Simulation summary

| Crystal | Space group | Case | expt. | Functional | Remark | Result |
|---|---|---|---|---|---|---|
| ferroelectric LiNbO3 | R3c | - | band gap = 4.09 eV (UV absorption edge) | HSE06 | - | calculated band gap 5.1 eV |
| orthorhombic perovskite praseodymium indate | - | - | - | HSE06 | 4f levels left out | calculated least direct gap 4.21 eV; calculated band gap with spin-orbit coupling 4.21 eV |
| zirconium titanium germanide ZrTi2Ge | Cmcm, #63 | (010) surface plane | - | r2SCAN | - | adsorption energy of F by r2SCAN -2.476 eV |
| manganese gallium germanide MnGaGe | P4/nmm, #129 | (001) surface plane | - | RPBE | on (001), next to Ge and Mn | energy of N2's fragments side by side in RPBE 2.63 eV |
| monazite samarium phosphate | - | - | formation enthalpy = -1966 kJ/mol (monazite, powder, 298.15 K, high temperature drop solution calorimetry) | r2SCAN | - | energy of formation -3.3 eV/atom |
| V2O5 | Pnma | - | V2O5 (Pmmn): band gap = 2.34 eV | HSE06 | - | calculated band gap 3.6 eV |
| copper thallium arsenide CuTl2As | Cmcm, #63 | - | - | r2SCAN | - | volume 26 Å³/atom |
| antiperovskite Ce3AlN | Pm-3m, #221 | (110) surface plane | - | r2SCAN | - | work function 2.4 eV |
| Ce-Mn-Co compound Ce2Mn2Co15 | R-3m, #166 | - | - | r2SCAN | - | net moment 1.5 μB/atom |
| BaCaO2 | R-3m | - | - | a search for hops corrected in HSE06 (with a learned potential, which alone relaxed some or all structures) | - | migration barrier for interstitial H along the easiest path, by HSE06 0.404 eV |
| mercury zinc molybdenum telluride Hg8Zn3MoTe12 | P1, #1 | - | - | r2SCAN+rVV10 | - | energy of formation -0.2 eV/atom |
| LaTi7Ta8C16 | P-1 | - | - | r2SCAN | - | net moment 0.0 μB/atom |
| FeCo4Ni7 | P-1 | neutral Ni vacancy | - | r2SCAN | - | change of the net moment by a vacancy -0.45 μB |
| iron gallium silicide Fe3Ga4Si | P-1, #2 | (10-1) surface plane | - | r2SCAN | - | surface energy 1.1 J/m2 |
| PbBiVO5 | C2/m | - | - | HSE06 | - | calculated band gap 3.7 eV |
| AgCuCdSiS4 | I-4, #82 | - | - | r2SCAN+rVV10 | - | volume 20 Å³/atom |
| Ni2Sb3Te | Pm, #6 | - | - | r2SCAN | - | volume 22 Å³/atom |
| Hf7Sn8SiO32 | Fmmm, #69 | (011) surface plane | - | r2SCAN | - | surface energy 1.4 J/m2 |
| Y-Ni-Zn compound Y2Ni16Zn | R3m, #160 | - | - | r2SCAN | - | energy of formation -0.2 eV/atom |
| CaBe2Ge2-type LaNi2As2 | - | (112) surface plane | - | RPBE | - | adsorption energy of H by RPBE -0.21 eV; adsorption energy of Cl by RPBE -1.47 eV; adsorption energy of H less that of Cl by RPBE 1.26 eV |
| cesium vanadium chloride Cs4VCl6 | R-3c, #167 | - | - | r2SCAN+rVV10 | - | shear modulus 10 GPa; Young's modulus 26 GPa |
| ZnIn4P4S | R3m, #160 | - | - | r2SCAN+rVV10 | - | energy of formation -0.4 eV/atom |
| alpha-NbPd3 | - | (001) surface plane | - | r2SCAN | - | surface energy 2.2 J/m2 |
| Nb7Ru6B8 | P6/m | (10-10) surface | - | r2SCAN | on (10−10), next to Nb and Ru | energy of H2O's fragments side by side in r2SCAN -2.80 eV |
| ordered Sc0.25Al0.75N | Cm, #8 | substitutional carbon on the nitrogen site | - | the study of a defect (r2SCAN, along one configuration coordinate) | - | defect's Huang-Rhys factor 9.9; room-temperature width of the acceptor's emission band 0.541 eV |
| Cu5Sn2Te7 | C2 | - | - | r2SCAN+rVV10 | - | volume 28 Å³/atom |
| Pb3TeSe2 | P-3m1, #164 | - | - | r2SCAN+rVV10 | - | energy of formation -0.6 eV/atom |
| LiAlCl4 | P-42c | - | - | TASK | - | calculated band gap 8.6 eV |
| Be2GeSiN4 | Pc, #7 | - | - | r2SCAN | - | volume 9 Å³/atom |
| La-Ag compound LaAg | Pm-3m, #221 | - | - | LDA | - | net moment 0.0 μB/atom |
| barium manganese ruthenium oxide Ba12MnRu3O28 | P1, #1 | - | - | r2SCAN | - | volume 16 Å³/atom |
| Ni3TeO6 | R3 | - | band gap = 2.6 eV (single crystal, optical transmittance) | r2SCAN | - | calculated band gap 1.7 eV |